DFT results

compound; symmetry; case; theory; remark; result; experimental value
pyrite-type MgTe2; Pa-3, no. 205; -; r²SCAN; -; formation energy -0.71 eV per atom; -
AsTeSe2; P1, no. 1; -; r²SCAN; -; "D_calc 4.08 g/cm³; E_compound − E_competing phases 37 meV per atom; energy of cohesion 2.61 eV per atom"; -
orthoferrite SmFeO3; -; -; HSE; 4f levels left out; calculated minimum vertical gap between the valence and conduction bands 3.61 eV; optical gap 2.06 eV
Ge2Se3; P21/c, no. 14; -; HSE; -; calculated bandgap 1.16 eV; Ge2Se3 (amorphous): optical gap 1.8 eV
chalcopyrite CdSnP2; I-42d; (110) surface; r2SCAN+rVV10; -; γ_surf 0.83 J m-2; -
Y2Si3O3N4 melilite(001) surface; -; -; r²SCAN; may be polar; γ_surf 3.15 J m-2; -
AgGaTe2; I-42d; -; r2SCAN+rVV10; -; formation energy -0.30 eV per atom; formation enthalpy -119.6 kJ/mol (298 K, EMF)
TcNi; P4/mmm, no. 123; -; r²SCAN; -; volume per atom 12.3 Å³/atom; -
CaNdNiO4; I4mm, no. 107; -; r²SCAN; -; volume per atom 12.0 Å³/atom; -
MoRu2; C2/m, no. 12; -; the RPA on the bulk modulus (on r2SCAN's orbitals); -; bulk modulus K calculated within the RPA 302 GPa; -
Hf3ZnO(150) surface; Cmcm, no. 63; -; r²SCAN; -; γ_surf 1.83 J m-2; -
W2CoB2; Immm, no. 71; -; GGA-PBEsol; -; compression modulus 359 GPa; -
CuSbSe; Pnma, no. 62; -; vdW-DF-cx; -; volume per atom 24.5 Å³/atom; -
double perovskite Ca2ScNbO6; -; -; HSE06 under pressure (with r2SCAN's cells and pressures); -; volume deformation potential aV of the smallest direct HSE06 gap -1.98 eV; -
CaPdSb; Pnma; (100) surface; r2SCAN+rVV10; -; γ_surf 1.08 J m-2; -
wurtzite-derived Mg2SbN3; -; -; the RPA on the volume (on r2SCAN's orbitals); -; RPA atomic volume 13.46 Å³/atom; -
LiNbO3-type LiTaO3; -; -; r2SCAN+U; -; D_calc 7.45 g/cm³; density 7.35 g/cm³ (powder, 293 K)
Li2SiO3; Cmc21; -; r2SCAN+rVV10; -; "shear modulus G 55 GPa; Young's modulus (Y) 137 GPa"; -
half-Heusler ZrRhSb; -; -; the RPA on a second structure type (on r2SCAN's orbitals); -; "RPA relative energy of the ZrBeSi-type structure 294 meV per atom; absolute value of ΔE_RPA relative to the ZrBeSi structure type 294 meV per atom"; -
BaLaF5; P21/m; -; r2SCAN+rVV10; -; "D_calc 5.66 g/cm³; E_compound − E_competing phases 35 meV per atom; energy of cohesion 5.95 eV per atom"; -
Sr2CuCrO3S; P4/nmm, no. 129; -; HSE; -; calculated bandgap 2.91 eV; -
MgCoF6; C2/m, no. 12; -; r2SCAN+U; -; "D_calc 3.43 g/cm³; E_compound − E_competing phases 17 meV per atom"; -
Mn2FeAl3; P4/mmm, no. 123; -; GGA-PBEsol; -; "D_calc 5.60 g/cm³; E_compound − E_competing phases 56 meV per atom; total DOS at the Fermi energy 0.58 per eV per atom"; -
NbAuAl2; P4/mmm, no. 123; -; r²SCAN; -; volume per atom 16.1 Å³/atom; -
NaYMgWO6; P21, no. 4; -; HSE; -; calculated minimum vertical gap between the valence and conduction bands 5.13 eV; -
NbRhSb; F-43m, no. 216; -; r²SCAN; -; "D_calc 8.89 g/cm³; E_compound − E_competing phases 160 meV per atom; energy of cohesion 5.25 eV per atom; total DOS at the Fermi energy 0.63 per eV per atom"; -
Sc6Ni2Rh(111) surface; Immm, no. 71; no spin; r²SCAN; -; work function Φ 3.59 eV; -
In2S3; Imm2, no. 44; -; r2SCAN+rVV10; -; magnetic moment 0.00 μB per atom; -
chalcopyrite ZnSiAs2; -; -; AFQMC on cohesion (with the RPA's size correction); -; "E_coh (AFQMC) 3.27 eV per atom; correlation share of E_coh 51.3 %"; -
Gd2Ti2O7; Fd-3m; -; r²SCAN; -; "maximum atomic magnetic moment μ_max 6.82 μ_B; saturation magnetisation μ_0M_s 0.00 T; magnetic energy difference ΔE = E_other − EFM (lowest-energy other order) -3 meV per magnetic atom"; ordered moment 6.7 μB (for Gd, give or take 0.1, the largest, on the ordered three quarters of sites, at 0.03 K, by neutron diffraction, on a powder)
FeCo3Al2(0001) surface; P-3m1, no. 164; -; r²SCAN; -; γ_surf 2.53 J m-2; -
trigonal Se; P3121, no. 152; -; HSE; -; calculated minimum vertical gap between the valence and conduction bands 1.73 eV; smallest direct gap 1.95 eV (at an unstated temperature)